First-principles data

## tetragonal strontium titanium trioxide [I4/mcm], uniaxial strain ∥ [100]: +2%
PET-MAD-S 1.6 (machine-learned potential) results
mean atomic volume: 12 A^3/atom
expt.: unstrained SrTiO3 (I4/mcm): volume = 11.84 Å³/atom (diffraction)